Calculated properties

Sr<sub>2</sub>BN<sub>2</sub>Br (R-3m) by PBEsol (remark: without LO-TO splitting) => top zone-centre optical mode 1734 1/cm
1T-titanium disulfide, applied [1-100]–[11-20] shear of +3.6% by LDA (remark: without LO-TO splitting) => top zone-centre optical mode 385 1/cm
LaLuAg<sub>2</sub>O<sub>2</sub> (Imma) by optB88-vdW => V/N 19.4 Å³/atom
Pb<sub>3</sub>SnSe<sub>3</sub>S (Cm) by PBEsol => V/N 27.1 Å³/atom
Bi<sub>3</sub>SbS<sub>4</sub>Te<sub>2</sub> (Cm) by r2SCAN0 (remark: doubtful: it includes the strain energy of another functional's geometry) => formation energy referenced to the R3m phases of Bi<sub>2</sub>S<sub>2</sub>Te and Sb<sub>2</sub>S<sub>2</sub>Te -8.865 meV per atom
AsOBr (P4/nmm) by SevenNet-0+D3(BJ) (machine-learned potential) => Voigt–Reuss–Hill shear modulus 13.99 GPa, E<sub>VRH</sub> 37.79 GPa, c<sub>11</sub> 127.1 GPa, c<sub>12</sub> 90.26 GPa, c<sub>13</sub> 12.90 GPa, c<sub>33</sub> 29.36 GPa
Mg<sub>2</sub>Sc<sub>6</sub>O (Fm-3m) by PBEsol => Poisson's ratio (Voigt–Reuss–Hill average) 0.231, longitudinal sound velocity v<sub>l</sub> (polycrystalline) 6.363 km s⁻¹, v<sub>t</sub> (polycrystal) 3.762 km s⁻¹, θ<sub>D</sub>^el 455.1 K
SbSe (P-3m1) by HSE06+D3(BJ) (remark: without LO-TO splitting) => top zone-centre optical mode 213 1/cm
Nb<sub>4</sub>MoC<sub>2</sub>N<sub>3</sub> (P-6m2) by PBEsol => c<sub>33</sub> 823.9 GPa, c<sub>44</sub> 208.1 GPa, Poisson's ratio (Voigt–Reuss–Hill average) 0.247, longitudinal sound velocity v<sub>l</sub> (polycrystalline) 8.527 km s⁻¹, v<sub>t</sub> (polycrystal) 4.944 km s⁻¹, θ<sub>D</sub>^el 742.1 K
In<sub>3</sub>Te<sub>4</sub> (R-3m), +1.5% uniaxial strain parallel to [1-100] by HISS+SOC => calculated band gap 0.00 eV
CdZn3S3Te (P3m1) by PET-MAD-S 1.6 (machine-learned potential) => c<sub>44</sub> 21.22 GPa, Poisson's ratio (Voigt–Reuss–Hill average) 0.322, longitudinal sound velocity v<sub>l</sub> (polycrystalline) 4.452 km s⁻¹, v<sub>t</sub> (polycrystal) 2.279 km s⁻¹, θ<sub>D</sub>^el 266.6 K
ordered GaP<sub>0.25</sub>As<sub>0.5</sub>Sb<sub>0.25</sub> (Pmm2) by r2SCAN (remark: doubtful) => harmonic mean of the directional hole effective masses 0.120 m_0
magnesium germanium arsenide (I-42d) by HSE06 => heat of formation -0.36 eV per atom
Sr2NiAuP2 (P-6m2) by HSE06 => wavenumber of the lowest-lying optical phonon at the Brillouin zone centre (negative if imaginary) 69.30 1/cm
CsKHgTe (F-43m) by r2SCAN => heat of formation -0.90 eV per atom
calcium oxide (P6<sub>3</sub>/mmc) by HSE06 => V/N 13.8 Å³/atom; vs lab value: CaO (Fm-3m): volume 13.94 Å³/atom (298 K, diffraction)
NbZrTa<sub>2</sub>Si<sub>2</sub> (Fmm2) by PBEsol => heat of formation -0.66 eV per atom
LuCoH<sub>6</sub> (R-3m) by SevenNet-l3i5 (machine-learned potential) => Voigt–Reuss–Hill shear modulus 32.13 GPa, E<sub>VRH</sub> 88.06 GPa, c<sub>11</sub> 186.9 GPa, c<sub>12</sub> 98.25 GPa, c<sub>13</sub> 77.53 GPa, c<sub>33</sub> 151.6 GPa
NaGaVO<sub>4</sub> (I-4) by PBEsol (remark: without LO-TO splitting) => top zone-centre optical mode 785 1/cm
Zr4Fe2Ni2Bi3Sb (C2) by PBEsol => wavenumber of the lowest-lying optical phonon at the Brillouin zone centre (negative if imaginary) 74.50 1/cm
Rb<sub>2</sub>Ca<sub>2</sub>SbBi (P4mm) by HSE06 => calculated band gap 1.75 eV
chromium hexafluoride (R-3), under 1 GPa pressure by DD-RSH-CAM => calculated E<sub>g</sub>^dir 5.458 eV
YCrF6 (R-3), on the lattice of BiCrF6 by r2SCAN50 => maximum site-projected spin moment 2.611 Bohr magnetons
Fr<sub>2</sub>MnCdBrCl<sub>5</sub> (Cm) by PBEsol+SOC => magnetic moment 0.50 μB per atom